DFT results

At the r²SCAN level, Ga4Co2Zr3 (space group No. 12) shows a lattice constant a of 9.998 Å, a lattice constant b of 4.069 Å, a lattice constant c of 7.761 Å, a density of 7.512 g/cm³, a mean distance to the nearest neighbour of 2.475 Å and a β of the conventional cell of 110.1 °. At the r²SCAN level, In incorporated on the Ni sublattice (InNi) in Ni2BaAs2O8 (space group No. 148) (substitution level 1/8) shows a lattice constant a of 4.994 Å, a lattice constant c of 23.68 Å, a mean distance from the doped site to its 6 nearest neighbours of 2.146 Å and a change in volume per atom of 1.702 %. According to r²SCAN, Pb incorporated on the Sb sublattice (PbSb) in Zn2Ni9Sb (space group No. 123) (substitution level 1/4) has a lattice constant a of 3.621 Å, a lattice constant c of 10.62 Å, a mean distance from the doped site to its 12 nearest neighbours of 2.633 Å and a change in volume per atom of 0.600 %. According to r²SCAN, HfY4N5 (space group No. 87) has a lattice constant a of 7.596 Å, a lattice constant c of 4.806 Å, a density of 7.237 g/cm³, a mean distance to the nearest neighbour of 2.332 Å and a mean distance from N to its 6 nearest neighbours of 2.404 Å. According to r²SCAN, N incorporated on the O sublattice (NO) (site 1 of 4) in alpha-copper diarsenate (substitution level 1/28) (remark: not the ground state) has a lattice constant a of 7.382 Å, a lattice constant b of 8.183 Å, a lattice constant c of 9.831 Å, a mean distance from the doped site to its 2 nearest neighbours of 1.753 Å and a change in volume per atom of -0.226 %. At the r²SCAN level, Sn incorporated on the As sublattice (SnAs) in AlGa2AsSb2 (space group No. 21) (dopant: Sn, 25%) shows a lattice constant a of 6.008 Å, a lattice constant b of 18.20 Å, a lattice constant c of 6.010 Å, a mean distance from the doped site to its 4 nearest neighbours of 2.638 Å and a change in volume per atom of 2.012 %. According to r²SCAN, FeMn3Mo2 (space group No. 166) (remark: doubtful) has a lattice constant a of 4.688 Å, a lattice constant c of 11.69 Å, a density of 9.233 g/cm³, a mean distance to the nearest neighbour of 2.484 Å and a mean distance from Mn to its 6 nearest neighbours of 2.354 Å. According to r²SCAN, Y incorporated on the Zr sublattice (YZr) in ZrHfMg2N4 (space group No. 10) (substitution level 1/4) has a lattice constant a of 5.458 Å, a lattice constant b of 3.216 Å, a lattice constant c of 5.576 Å, a mean distance from the doped site to its 6 nearest neighbours of 2.315 Å and a change in volume per atom of 1.448 %. According to r²SCAN, Ti incorporated on the Sc sublattice (TiSc) (5-fold site) in Sc5Te3 (space group No. 193) (substitution level 1/20) has a lattice constant a of 8.521 Å, a lattice constant c of 5.769 Å, a mean distance from the doped site to its 5 nearest neighbours of 2.879 Å and a change in volume per atom of -0.813 %. At the PBEsol level, Cs incorporated on the Rb sublattice (CsRb) in HgNaRb2F6 (space group No. 87) (substitution level 1/6) shows a lattice constant a of 6.200 Å, a lattice constant c of 8.934 Å, a mean distance from the doped site to its 12 nearest neighbours of 3.158 Å and a change in volume per atom of 1.060 %. According to r²SCAN, C incorporated on the N sublattice (CN) (site 1 of 5) in Al5InN5As (space group No. 156) (substitution level 1/15) has a lattice constant a of 3.268 Å, a lattice constant c of 16.77 Å, a mean distance from the doped site to its 4 nearest neighbours of 1.941 Å and a change in volume per atom of 0.895 %. At the r²SCAN level, Sr incorporated on the Ba sublattice (SrBa) in Pd4ScBa2Sb3 (space group No. 21) (substitution level 1/6) shows a lattice constant a of 6.547 Å, a lattice constant b of 6.560 Å, a lattice constant c of 11.18 Å, a mean distance from the doped site to its 16 nearest neighbours of 3.571 Å and a change in volume per atom of -0.748 %. At the r²SCAN level, O incorporated on the P sublattice (OP) (next to 4 Al) in Al4InP5 (space group No. 82) (substitution level 1/15) shows a lattice constant a of 8.673 Å, a lattice constant c of 5.493 Å, a mean distance from the doped site to its 4 nearest neighbours of 2.081 Å and a change in volume per atom of -3.697 %. At the r²SCAN level, Ta5Ru6Pt (space group C2/m) shows a lattice constant a of 8.049 Å, a lattice constant b of 12.77 Å and a lattice constant c of 4.285 Å. At the r²SCAN level, Cr2GaC MAX phase (space group P63/mmc) shows a lattice constant a of 2.847 Å and a lattice constant c of 12.41 Å. Experimentally, it has a = 2.88, c = 12.61 Å. According to r²SCAN, CuIr2Sc4Mg (space group No. 166) has a lattice constant a of 4.629 Å and a lattice constant c of 22.78 Å.